DFT results

At the DFT-r2SCAN level, CoGe (Pnma) shows a magnetization M of 0.00 μ_B/atom.
At the DFT-r2SCAN level, NbF (P31) shows a magnetization M of 0.00 μ_B/atom.
At the DFT-r2SCAN level, tetragonal Al3Zr shows a magnetization M of 0.00 μ_B/atom.
At the DFT-r2SCAN level, AuZnF3 (Pmn2_1, orthorhombic) shows a magnetization M of 0.00 μ_B/atom.
At the r2SCAN+rVV10 level, CuFeAsI (P2_1/m, monoclinic) shows a magnetization M of 0.00 μ_B/atom.
At the DFT-r2SCAN level, NiPt (I41/amd) shows a magnetization M of 0.64 μ_B/atom. As measured, Ni0.5Pt0.5 (alloy, Fm-3m) has a saturation moment per atom of 0.22 μB (average moment per atom).
At the r2SCAN+U level, Rh4FeCuLi2O9 (Cm, monoclinic) shows a magnetization M of 0.00 μ_B/atom.
According to DFT-r2SCAN, Ta2Sc2N (P4/nmm, tetragonal) (remark: the magnetic order is undecided) has a magnetization M of 0.10 μ_B/atom.
At the r2SCAN+U level, CuF (Cmcm, orthorhombic) shows a magnetization M of 0.00 μ_B/atom.
According to DFT-r2SCAN, Al2Mn3CrB4 (Pmm2, orthorhombic) has a magnetization M of 0.00 μ_B/atom.
According to DFT-r2SCAN, Sn2Zn5Pt3 (P6_3mc, hexagonal) has a magnetization M of 0.00 μ_B/atom.
According to DFT-r2SCAN, Hf2Sb (Pnnm, orthorhombic) has a magnetization M of 0.00 μ_B/atom.
At the r2SCAN+rVV10 level, GaCoSe3 (P1, triclinic) (remark: the magnetic order is undecided) shows a magnetization M of 0.11 μ_B/atom.
According to r2SCAN+rVV10, CdHgO2 (P2_1/c, monoclinic) has a magnetization M of 0.00 μ_B/atom.
According to DFT-r2SCAN, IrMnCaO6 (P-31c, trigonal) has a magnetization M of 0.00 μ_B/atom.
According to DFT-r2SCAN, Ca3Sb (Pm-3m, cubic) has a magnetization M of 0.00 μ_B/atom.
At the DFT-r2SCAN level, Ni8Nb16C3 (R-3m, rhombohedral) shows a magnetization M of 0.00 μ_B/atom.
At the r2SCAN+rVV10 level, Cr3LaAs3 (P1, triclinic) shows a magnetization M of 0.23 μ_B/atom.
At the DFT-r2SCAN level, ZrSc4N2 (P2_1/m, monoclinic) shows a magnetization M of 0.00 μ_B/atom.
At the DFT-r2SCAN level, BaGeTeO6 (P312, trigonal) shows a magnetization M of 0.00 μ_B/atom.
At the r2SCAN+rVV10 level, Pd5As3 (C2/c, monoclinic) shows a magnetization M of 0.00 μ_B/atom.
At the r2SCAN+U level, Fe12BiO19 (Ama2, orthorhombic) (remark: the magnetic order is undecided) shows a magnetization M of 0.66 μ_B/atom.
At the DFT-r2SCAN level, InMnPt2 (I4/mmm, tetragonal) shows a magnetization M of 1.10 μ_B/atom.
According to r2SCAN+rVV10, MgScAsTe (Pnma, orthorhombic) has a magnetization M of 0.00 μ_B/atom.